DFT results

Crystal; Symmetry; Case; Method; Remark; Result; observed
RuCoPd2Si8; P4mm, no. 99; +3% (001) biaxial strain; DFT (PBEsol); -; "cell length a 3.962 Å; c-axis lattice parameter 11.33 Å; ρ 5.579 g/cc; average nearest-neighbor distance 2.398 Å; minimum first-shell coordination distance d_min of Si 2.310 Å; longest Si bond length in the first coordination shell 2.811 Å"; -
Y2ScInN4; R3m; -3% biaxial strain in the (0001) plane; PET-OMat-S (machine-learned potential); -; mean atomic volume 13 A^3/atom; -
Sr3TeO6; R-3, no. 148; -; LDA+U; -; direction-averaged hole mass m_h (harmonic mean) 1.918 m₀; -
BaSrTi2O6; Pm, no. 6; +1.5% uniaxial deformation along [100]; LDA+U; -; conduction-band effective mass 0.76 m₀; -
HgCd3S3Se; P3m1, no. 156; -; LDA (VWN); doubtful: the gap is so narrow that the bands may be inverted; conduction-band effective mass 0.04 m₀; -
rock-salt CdO; -; -; rSCAN; -; formation energy from the elements -1.2 eV per atom; formation enthalpy -258.4 kJ/mol (298 K, Kubaschewski thermochemical tables)
AlB2N2P; Cm, no. 8; -; PW91; doubtful: it includes the strain energy of another functional's geometry; formation energy from the elements -0.7 eV per atom; -
CdHgZnTe3; P3m1, no. 156; -; DFT (PBE); -; mean atomic volume 34 A^3/atom; -
WTiO4; I-4m2, no. 119; -1.5% (001) biaxial strain; DFT-LDA; -; mean atomic volume 10 A^3/atom; -
Fe3Co4Ni5; Pmm2, no. 25; applied [001]–[010] shear of +5.4%; DFT (PBEsol); -; "average nearest-neighbor distance 2.392 Å; minimum first-shell coordination distance d_min of Fe 2.383 Å; longest Fe bond length in the first coordination shell 2.547 Å"; -
LaBiRu2O6; R32, no. 155; external pressure of 7.5 GPa; revPBE; -; "DOS within ~0.2 eV of E_F 0.509 states/eV per atom; spin polarization P close to the Fermi level -69.96 %; maximum local spin moment 0.565 Bohr magnetons"; -
SbScS2Te; Imm2, no. 44; -; DFT (PBEsol); -; conduction-band effective mass 0.64 m₀; -